Calculated properties

Task: estimate the HSE06 hybrid DFT result for zinc-blende CuCl [F-43m].
Answer: calculated least direct gap 2.44 eV
In the lab, it shows a band gap of 3.4 eV (sphalerite, 4.2 K, direct).

Task: estimate the HSE06 hybrid DFT result for Th$_{3}$Ni$_{3}$Sb$_{4}$ [I-43d, #220].
Answer: calculated least direct gap 1.21 eV

Task: estimate the HSE06 hybrid DFT result for Zn$_{3}$MnTe$_{4}$ [P-43m, #215].
Answer: calculated least direct gap 2.40 eV

Q: What does HSE06 hybrid DFT give for chalcopyrite AgInS$_{2}$ [I-42d, #122]?
A: The calculated least direct gap is 1.52 eV, the density is 4.80 g/cm³ and the energy above competing phases is -63 meV/atom.
Experiment gives it a band gap of 1.9 eV (chalcopyrite, 298 K, low-temperature form) and a density of 5 g/cm³ (chalcopyrite, X-ray).

Q: What does HSE06 hybrid DFT give for BaPbO2 [Fdd2]?
A: The calculated least direct gap is 2.94 eV.

Task: estimate the r2SCAN meta-GGA result for 1T-Li$_{2}$MnO$_{2}$.
Answer: calculated least direct gap 2.98 eV

Task: estimate the HSE06 hybrid DFT result for Cs$_{2}$AgAsBr$_{6}$ [P4mm, #99].
Answer: calculated least direct gap 0.60 eV

Q: What does r2SCAN meta-GGA give for Cs2AgAs [Cmcm]?
A: The calculated least direct gap is 1.32 eV.

Q: What does HSE06 hybrid DFT give for Ca2NBr [R-3m]?
A: The calculated least direct gap is 3.55 eV.

Q: What does r2SCAN meta-GGA give for VF$_{3}$ [Fd-3m, #227]?
A: The calculated least direct gap is 0.63 eV.

Task: estimate the HSE06 hybrid DFT result for LaLuSe$_{3}$ [Cmcm, #63].
Answer: calculated least direct gap 1.70 eV, density 6.83 g/cm³ and energy above competing phases -8 meV/atom

Task: estimate the GGA-PBE result for tetragonal TlSe.
Answer: calculated least direct gap 0.72 eV
In the lab, it shows a smallest direct gap of 1.05 eV (along c, polarised optical measurement).

Q: What does r2SCAN+U give for CrF$_{4}$ [I4$_{1}$md, #109]?
A: The calculated least direct gap is 1.29 eV.

Q: What does HSE06 hybrid DFT give for Na$_{3}$AgTe$_{2}$ [R-3c, #167]?
A: The calculated least direct gap is 2.96 eV.

Q: What does GGA-PBE give for MgSeO$_{4}$ [Cmcm, #63]?
A: The calculated least direct gap is 3.14 eV.

Task: estimate the HSE06 hybrid DFT result for GaSbO$_{4}$ [I4$_{1}$md, #109].
Answer: calculated least direct gap 2.91 eV

Q: What does HSE06 hybrid DFT give for CsZnSb [P6$_{3}$/mmc, #194]?
A: The calculated least direct gap is 1.23 eV.

Task: estimate the r2SCAN+rVV10 result for FeGa$_{2}$Se$_{4}$ [I-4, #82].
Answer: calculated least direct gap 0.69 eV

Task: estimate the HSE06 hybrid DFT result for Cs$_{4}$TlBr$_{5}$ [C2/m, #12].
Answer: calculated least direct gap 5.01 eV

Q: What does HSE06 hybrid DFT give for Tl$_{2}$TcI$_{6}$ [Fm-3m, #225]?
A: The calculated least direct gap is 1.46 eV.

Task: estimate the r2SCAN+U result for Co$_{2}$F$_{7}$ [P-1, #2].
Answer: calculated least direct gap 1.16 eV

Q: What does r2SCAN+rVV10 give for Nb$_{4}$O$_{5}$Cl$_{8}$ [P2, #3]?
A: The calculated least direct gap is 1.00 eV.

Task: estimate the r2SCAN meta-GGA result for B$_{4}$O$_{5}$F$_{2}$ [Pna2$_{1}$, #33].
Answer: calculated least direct gap 9.11 eV

Q: What does r2SCANh give for Mg$_{3}$PtSiS$_{7}$ [P6$_{3}$, #173]?
A: The calculated least direct gap is 2.18 eV, the density is 3.64 g/cm³ and the energy above competing phases is 86 meV/atom.

Q: What does r2SCANh give for orthorhombic Ca$_{3}$AsN?
A: The calculated least direct gap is 1.79 eV, the density is 3.26 g/cm³ and the energy above competing phases is -136 meV/atom.

Q: What does GGA-PBE give for SiH$_{2}$ [Cmcm, #63]?
A: The calculated least direct gap is 3.21 eV.

Q: What does HSE06 hybrid DFT give for LiPO$_{2}$F$_{2}$ [Cmcm, #63]?
A: The calculated least direct gap is 7.84 eV.

Task: estimate the HSEsol result for Cs$_{2}$AgCl$_{4}$ [Cmmm, #65].
Answer: calculated least direct gap 0.56 eV, density 3.87 g/cm³ and energy above competing phases 10 meV/atom

Task: estimate the HSEsol result for LiLuO2 [I41/amd].
Answer: calculated least direct gap 5.83 eV and density 7.61 g/cm³

Q: What does HSE06 hybrid DFT give for MnSe2 [Pnnm]?
A: The calculated least direct gap is 0.68 eV.

Task: estimate the HSE06 hybrid DFT result for InAlTe$_{2}$ [I4/mcm, #140].
Answer: calculated least direct gap 0.26 eV

Task: estimate the r2SCAN meta-GGA result for KWSbO$_{6}$ [F-43m, #216].
Answer: calculated least direct gap 2.87 eV